Within PBEsol, La₂Rh₂Al (space group C2/c, no. 15) is found to have a volume per atom of 21.5 Å3/atom. RbSbO₂ (space group C2/c, no. 15) was studied in r2SCAN+rVV10, where its volume per atom equals 20.2 Å3/atom. Sr₂PCl (space group Fd-3m, no. 227) was studied in r2SCAN+rVV10, where its volume per atom equals 29.6 Å3/atom. Within HSE06+D3, chalcopyrite zinc silicon arsenide (space group I-42d, no. 122) is found to have a volume per atom of 20.8 Å3/atom. Within r2SCAN+rVV10, Tl2Cd2O3 (space group P21/c) is found to have a volume per atom of 17.5 Å3/atom. Within r2SCAN, Li₃Sc(BO₃)₂ (space group P2₁/c, no. 14) is found to have a volume per atom of 9.6 Å3/atom. Experimentally, Li3Sc(BO3)2 (P21/c) has a volume of 9.69 Å³/atom (293 K, diffraction). Within r2SCAN+rVV10, BeAlB (space group F-43m) is found to have a volume per atom of 10.1 Å3/atom. Na₃BiS₄ (space group P-42₁c, no. 114) was studied in r2SCAN+rVV10, where its volume per atom equals 23.2 Å3/atom. LaRh2As2 (space group P4/nmm) was studied in PBE, where its volume per atom equals 18.9 Å3/atom. ZrGa₂ (space group Cmcm, no. 63) was studied in r2SCAN, where its volume per atom equals 18.0 Å3/atom. Experiment gives ZrGa2 (Cmmm) a volume of 17.69 Å³/atom (diffraction). ZrGe2N4 (space group P-3m1) was studied in r2SCAN+rVV10, where its volume per atom equals 12.0 Å3/atom. Within r2SCAN, YBi2O4Cl (space group P4/mmm) is found to have a volume per atom of 16.8 Å3/atom. When YBi2O4Cl (P4/mmm) is measured, the volume is 16.46 Å³/atom (diffraction). Within BEEF-vdW, Li₄Ca₃O₅ (space group R-3m, no. 166) is found to have a volume per atom of 11.4 Å3/atom. ZrAl₂C₂ (space group P6₃/mmc, no. 194) was studied in r2SCAN, where its volume per atom equals 13.4 Å3/atom. Within r2SCAN, IrGa (space group P213) is found to have a volume per atom of 14.3 Å3/atom. Experiment gives IrGa (Pm-3m) a volume of 13.55 Å³/atom (diffraction). Li2AlON (space group P63mc) was studied in r2SCAN, where its volume per atom equals 9.4 Å3/atom. Within r2SCAN+rVV10, HgCr₂O₇ (space group C2, no. 5) is found to have a volume per atom of 15.8 Å3/atom. MgPdF₆ (space group R-3, no. 148) was studied in r2SCAN, where its volume per atom equals 12.0 Å3/atom. When it is measured, the volume is 12.06 Å³/atom (diffraction). Within HSE06, ilmenite-type zinc metatitanate (space group R-3, no. 148) is found to have a volume per atom of 10.3 Å3/atom. PBr₅ (phosphorus pentabromide) (space group Pbcm, no. 57) was studied in HSE06+D3, where its volume per atom equals 32.2 Å3/atom. As measured, it has a volume of 32.83 Å³/atom (diffraction). Gd₃Pd₇P₄ (space group C2/m, no. 12) was studied in r2SCAN, where its volume per atom equals 16.9 Å3/atom. In experiments on it, the volume is 16.67 Å³/atom (293 K, diffraction). Within PBE, Pa2O5 (space group R-3m) is found to have a volume per atom of 13.8 Å3/atom. Ni₂ZrAl (space group P6₃/mmc, no. 194) was studied in r2SCAN, where its volume per atom equals 14.5 Å3/atom. BeAl₂S₄ (space group I-4, no. 82) was studied in r2SCAN, where its volume per atom equals 19.1 Å3/atom. PrZrN₂ (space group R-3m, no. 166) was studied in r2SCAN, where its volume per atom equals 14.4 Å3/atom. NaTaN₂ (space group R-3m, no. 166) was studied in r2SCAN, where its volume per atom equals 11.9 Å3/atom. Sr₃SbBO₃ (space group P6₃/mmc, no. 194) was studied in r2SCAN+rVV10, where its volume per atom equals 20.9 Å3/atom. Within r2SCAN, Sm₃Co₂In₄ (space group P-6, no. 174) is found to have a volume per atom of 22.7 Å3/atom. Within r2SCAN+rVV10, CaRu₂Si₂ (space group I4/mmm, no. 139) is found to have a volume per atom of 16.7 Å3/atom. Within r2SCAN+rVV10, cubic perovskite cesium calcium fluoride (nonmagnetic calculation) is found to have a volume per atom of 18.1 Å3/atom. CdBr2 (space group R-3m) was studied in HSE06+D3, where its volume per atom equals 28.1 Å3/atom. Within r2SCAN+rVV10, CsPaO₃ (space group R-3, no. 148) is found to have a volume per atom of 21.4 Å3/atom.